Calculated properties

When unstrained MoWS4 (alloy, P63/mmc) is measured, the smallest direct gap is 1.92 eV (80 K, reflectance). With PBE0@PBE, we obtain for MoWS4 [P-6m2, no. 187] (+2% [1-100] uniaxial strain) a theoretical minimum direct energy gap of 2.817 eV.
As measured, Ni2BaAs2 (I4/mmm) at ambient pressure has a band gap of 0 eV (metallic, no gap). With RPBE, we obtain for ThCr2Si2-type Ni2BaAs2 (at 1.5 gigapascals) a theoretical band gap of 0.00 eV.
Calculations on LaGa2 [P6/mmm] (+0.75% biaxial strain in the (0001) plane) with PET-OMat-S (machine-learned potential) (remark: without LO-TO splitting) yield a highest optical phonon frequency at Γ of 226 cm⁻¹.
With PBE+D3(BJ), we obtain for MgCdTe2 [P3m1, no. 156] (under biaxial strain of -0.8% in the (0001) plane) a hole conductivity effective mass (directional harmonic mean) of 0.307 m_0, a ΔE vs. the undeformed cell of 1.003 meV per atom and an avg. in-plane stress (+ = tension) of -0.535 GPa.
Calculations on Al2PAs [P-4m2, no. 115] with LDA yield a lowest q = 0 optical phonon frequency ν_opt (minus sign if imaginary) of 115.7 cm⁻¹ and a mean high-frequency relative permittivity of 8.858.
With PET-OMat-S (machine-learned potential), we obtain for Ge4S5Se2Te [Cm, no. 8] a formation energy of -0.12 eV/atom.
Calculations on Li2TaNbO6 [R-3] (at 4 GPa) with PET-OMat-S+D3(BJ) (machine-learned potential) yield a volume of 10.4 A^3/atom.
With Stillinger-Weber (force field), we obtain for Hg4SSe3 [Cm, no. 8] (remark: without LO-TO splitting) a highest optical phonon frequency at Γ of 331 cm⁻¹.
In the lab, TaYO4 (C2/c) shows a formation enthalpy of -2067 kJ/mol (powder, 298 K, oxide melt solution calorimetry). Calculations on M-TaYO4 with LDA (remark: doubtful: it includes the strain energy of another functional's geometry) yield a formation energy of -3.74 eV/atom.
Calculations on MgCdSc4Se8 [F-43m] with PET-OMat-S (machine-learned potential) yield a bulk elastic modulus of 58 GPa.
With r2SCAN, we obtain for AlBiSc2O6 [R3, no. 146] (remark: without LO-TO splitting) a highest optical phonon frequency at Γ of 661 cm⁻¹.
Calculations on GaInSc3N5 [Cm, no. 8] (under biaxial strain of -2.4% in the (001) plane) with PBEsol yield a theoretical band gap of 0.92 eV.